At the PBEsol level, monoclinic GdP5 [P21/m] shows a lattice constant a of 4.836 angstrom, a unit cell dimension b of 9.407 angstrom and a unit-cell parameter c of 5.331 angstrom. Experiment gives GdP5 (P21/m) a = 4.928, b = 9.446, c = 5.37 Å (diffraction structure determination, on the paper's own axes).
According to PET-OMAD-S (machine-learned potential), Sb on the Sn site in rhombohedral PbSnS2 [R-3m] (1 in 7) has a substitution energy E_sub of 0.82 eV.
At the PET-OMat-S (machine-learned potential) level, hexagonal Hf4GeC2P [P-6m2] shows a Voigt–Reuss–Hill shear modulus of 107.6 GPa, an E_VRH of 264.7 GPa, a second-order elastic constant C11 of 277.6 GPa, a second-order elastic constant C12 of 93.45 GPa, a second-order elastic constant C13 of 105.9 GPa and a second-order elastic constant C33 of 310.3 GPa.
At the AM05 level, the (110) surface of Sc3RuPd2 [P4/mmm] (9.1 Å film) shows a D(E) averaged from about 0.2 eV below to about 0.2 eV above EF of 0.663 states/eV per atom.
According to AM05, Sb on the Ge site in tetragonal Hf2Ge [I4/mcm] (1 in 8) (remark: doubtful: it includes the strain energy of another functional's geometry) has a substitution energy E_sub of 0.86 eV.
At the r2SCAN level, the (010) surface of roterbärite (CuPdBiSe3) (7.9 Å film) shows a theoretical Eg of 0.27 eV.
At the r2SCAN level, cubic Mg3Ga(111) [Pm-3m] (12.5 Å film) shows an average distance from each atom to its closest neighbor of 3.011 angstrom, a distance between the top and bottom atomic planes of the slab of 10.11 angstrom and a minimum interatomic distance of 2.980 angstrom.
According to PET-OMAD-S+D3(BJ) (machine-learned potential), monoclinic Al5GaS6 [Cm] has a V/N of 20.3 Å3/atom.
According to r2SCAN+SOC, a neutral Ti vacancy in tetragonal ScTi2PtN [I4/mcm] (30-atom cell) has a D(E) averaged from about 0.4 eV below to about 0.4 eV above EF of 0.623 states/eV per atom.
At the N12 level, Ga on the Si site in hexagonal La2RhSi3 [P6/mmm] (1 in 12) shows a D(E) averaged from about 0.4 eV below to about 0.4 eV above EF of 0.472 states/eV per atom.
According to optB88-vdW, Au on the In site in rock-salt indium arsenide [Fm-3m] (1 in 27) (remark: doubtful: it includes the strain energy of another functional's geometry) has a substitution energy E_sub of 0.58 eV.
At the PBEsol level, the (110) surface of LaYRuPd [F-43m] (9.9 Å film) shows an electron work function of 3.28 eV.
At the rev-vdW-DF2 level, Sn3O4 [P21/c] shows a ΔHf of -1.61 eV atom⁻¹.
At the HSE06 level, a neutral Hg vacancy (site 2 of 2) in Cd4Hg2Se3Te3 [Pm] (24-atom cell, from the pure elements) (remark: doubtful: it includes the strain energy of another functional's geometry) shows an energy of formation of 2.62 eV.
At the PBEsol level, Pt on the Cu site (next to 10 Co and 2 Cu) in monoclinic Co3Cu2 [Cm] (1 in 12) shows a D(E) averaged from about 0.4 eV below to about 0.4 eV above EF of 1.013 states/eV per atom, an electron spin polarization in an energy window around EF of -61.75 %, a total spin magnetic moment of the cell of 28.89 μB and a largest local spin magnetic moment μ_spin of 1.665 μB.
According to r2SCAN, Zn on the Mn site (4-fold site) in tetragonal Mn5NiS8 [I-4m2] (1 in 10) (remark: doubtful) has a substitution energy E_sub of 0.35 eV.
At the HSE06 level, cubic MnIrCoAl(110) [F-43m] (10.3 Å film) (remark: doubtful) shows an electron work function of 4.60 eV.
At the PBEsol level, monoclinic InGa2AlP3N [Cm] shows a V/N of 18.7 Å3/atom.
According to HISS, a (110) film of MgRuGa (about 14 Å thick, with Sn for the outermost Ga) has an electron work function of 4.32 eV.
At the LDA level, a neutral Mg vacancy in monoclinic ordered MgGa1.5Al0.5O4 [C2/m] (28-atom cell, from the pure elements) (remark: doubtful: it includes the strain energy of another functional's geometry) shows an energy of formation of 8.98 eV.
According to PET-OMAD-S (machine-learned potential), tetragonal ZrTiAs [I4/mmm] has a V/N of 17.2 Å3/atom.
According to r2SCAN, Ga on the Be site (next to 10 Be, 1 Ni and 3 Zn) in rhombohedral Be6NiZn [R-3m] (1 in 24) has a D(E) averaged from about 0.4 eV below to about 0.4 eV above EF of 0.176 states/eV per atom.
According to rSCAN, orthorhombic antimony oxysulfide [Cmc21] has a conduction-band effective mass of 0.27 m₀.
According to SevenNet-l3i5 (machine-learned potential), the (001) surface of Ca2SiO4 [C2/c] (5.9 Å film) has a surface energy of 0.63 J m-2.
According to MACE-MPA-0 (machine-learned potential), Nb2Co3Zn2 [R-3m] has a compression modulus of 154 GPa.
At the rVV10 level, Pb on the Ge site in hexagonal germanium diiodide [P63mc] (1 in 8) shows a substitution energy E_sub of -0.69 eV.
According to rVV10, a neutral F vacancy (site 5 of 6) in triclinic BaRh2F12 [P-1] (30-atom cell) has a theoretical ε(lowest unoccupied) − ε(highest occupied) of 0.000 eV.
According to r2SCAN+rVV10, cubic W6PtAl [Pm-3] has a D(E) averaged from about 0.4 eV below to about 0.4 eV above EF of 0.470 states/eV per atom.
At the r2SCAN level, a neutral Cd vacancy (site 3 of 5) in trigonal Cd5ZnSTe5 [P3m1] (36-atom cell, from the pure elements) shows an energy of formation of 2.94 eV.
According to LDA, a (001) thin film of CoPt (about 7 Å thick) has a D(E) averaged from about 0.2 eV below to about 0.2 eV above EF of 1.306 states/eV per atom, an electron spin polarization in an energy window around EF of -42.82 % and a largest local spin magnetic moment μ_spin of 1.747 μB.
At the r2SCAN-L level, a (001) thin film of scandium monogermanide (about 10 Å thick) shows a D(E) averaged from about 0.2 eV below to about 0.2 eV above EF of 0.760 states/eV per atom.
According to GFN1-xTB (tight binding), rhombohedral Ge3Si4 [R-3m] has a theoretical ε(lowest unoccupied) − ε(highest occupied) of 0.108 eV.